NbO10Ta2V (space group Pm, no. 6), +1.5% [001] uniaxial strain, lateral dimensions fixed
functional: PBE
average nearest-neighbor distance: 1.849 angstrom
shortest Ta nearest-neighbour distance: 1.862 angstrom
distance from Ta to its farthest first-shell neighbor: 2.296 angstrom

MoTe2, sheet, uniaxial ΔL/L_0 = +0.75% along the in-plane direction orthogonal to a shortest lattice vector
functional: PBEsol
N(E) within ~0.2 eV of E_F: 0.245 states/eV per atom

6H-CSi (space group P63mc, no. 186), -2.4% equibiaxial strain in (11-20)
functional: EDIP (force field)
volume: 10.0 Å³ per atom
observed: unstrained CSi (6-layer polytype, P63mc): volume = 10.36 Å³/atom (diffraction)

La3N3O4Ti2 (space group I-4m2, no. 119), under uniaxial strain of -1.5% in the [001] direction
functional: r2SCAN
electron effective mass m*: 0.48 m₀